formula, symmetry, system, lab value, functional, remark, result
IrCu, R-3m, -, -, GGA-PBE, -, density of electronic states g(E) within roughly 0.2 eV on either side of the Fermi level 1.150 states/eV per atom; mean magnitude of the group velocity on the Fermi surface 3.782 10⁵ m/s
CuNi2Co, #160, uniaxial [11-20] strain of +2.4%, -, GGA-PBE, -, mean atomic volume 11.2 Å³ per atom
CaPbF4, P4/nmm, -, -, rev-vdW-DF2, -, hole effective mass (harmonic mean over directions) 2.804 m_0
gallium(III) antimonide, #71, -, GaSb (F-43m): bulk modulus = 56.5 GPa, GGA-PBE, -, incompressibility 52 GPa
PbYGaO4, I4mm, -, -, GGA-PBE, -, E_f -2.10 eV per atom
CaFeOS, Cmc21, at 4 GPa, -, revTPSS, -, maximum atom-resolved spin moment 3.046 Bohr magnetons
GaAl5N6, P-6m2, -, -, r²SCAN, -, mean atomic volume 9.9 Å³ per atom
Fe3GaO6, R3, -1% biaxial strain in the (0001) plane, -, MACE-MPA-0 (machine-learned potential), -, energy difference ΔE with respect to the unstrained lattice 1.963 meV/atom; average in-plane stress (tensile positive) -2.943 GPa
hexagonal nickel monotelluride, -, -, volume = 18.15 Å³/atom (diffraction), GGA-PBE, -, mean atomic volume 18.8 Å³ per atom
cadmium silicon diarsenide, #160, ε_biax = -2.4% in the (0001) plane, -, SCAN, -, density of electronic states g(E) within roughly 0.2 eV on either side of the Fermi level 0.282 states/eV per atom
HfZrSi2, #11, -, -, vdW-DF-cx, doubtful: it includes the strain energy of another functional's geometry, E_f -0.94 eV per atom
Mo2TiTa, #35, -, -, GGA-PBE, doubtful: it includes the strain energy of another functional's geometry, E_f -0.02 eV per atom